Simulation summary

| Formula | Space group | System | observed | Theory | Remark | Result |
|---|---|---|---|---|---|---|
| TeSeO4 | Ima2 | - | TeSeO4 (P1): volume = 15.14 Å³/atom (diffraction) | r²SCAN | - | volume per atom 16 A^3/atom |
| MgPo | F-43m | - | MgPo (NiAs type, P63/mmc): density = 6.7 g/cm³ (calculated from lattice parameters) | r2SCAN+rVV10 | - | density ρ 5.33 g/cc; decomposition energy (negative if stable) -367 meV atom⁻¹; cohesive energy E_c 2.86 eV per atom |
| NbAlO3 | P-6m2 | (0001) facet | - | r²SCAN | may be polar | surface energy γ 1.8 J/m2 |
| Hf2SnN4 | Fd-3m | - | - | r²SCAN | - | K_0 210 GPa |
| Ta3CdMgTl3O14 | R-3m | - | - | r2SCAN+rVV10 | - | heat of formation -2.2 eV per atom |
| Ga7Co8Ge5 | P3m1 | (0001) facet, slab: large | - | r²SCAN | - | r²SCAN adsorption energy of C 3.34 eV; r2SCAN E_ad(CH3) 0.62 eV; difference in adsorption energy (C minus CH3) at the r2SCAN level 2.71 eV |
| Ge34Sb5 | P-1 | - | - | r2SCAN+rVV10 | - | K_0 61 GPa |
| TcPbO3 | C2221 | - | - | r²SCAN | with spin-orbit coupling | decomposition energy (negative if stable) 72 meV atom⁻¹ |
| AlGa2P3 | Cmc21 | - | - | HSE | - | calculated smallest direct gap 2.51 eV |
| Nb3SmO9 | Pna21 | - | - | r²SCAN | 4f moments left out | magnetization M 0.0 μB per atom |
| Hf3Cu2Ag | Fd-3m | (110) surface | - | r²SCAN | - | surface energy γ 1.8 J/m2 |
| Pb7TlTe8 | Fm-3m | - | - | r2SCAN+rVV10 | - | magnetization M 0.0 μB per atom |
| SiC2 | Pna21 | - | - | r²SCAN | - | calculated smallest direct gap 3.26 eV |
| Li2CdAl4Te8 | C2 | - | - | the study of doping limits (r2SCAN+rVV10, against HSE06's band edges) | - | Fermi-level limit for hole doping, measured upward from the top of the valence band 0.78 eV; n-type pinning energy below the CBM 0.85 eV; min(n-type doping limit below CBM, p-type doping limit above VBM) 0.78 eV |
| Sc22CsC17 | P-1 | - | - | r²SCAN | - | heat of formation -0.5 eV per atom |
| NiTe3 | Pnnm | (001) facet, no spin | - | r2SCAN+rVV10 | - | E_vac − E_F 4.9 eV |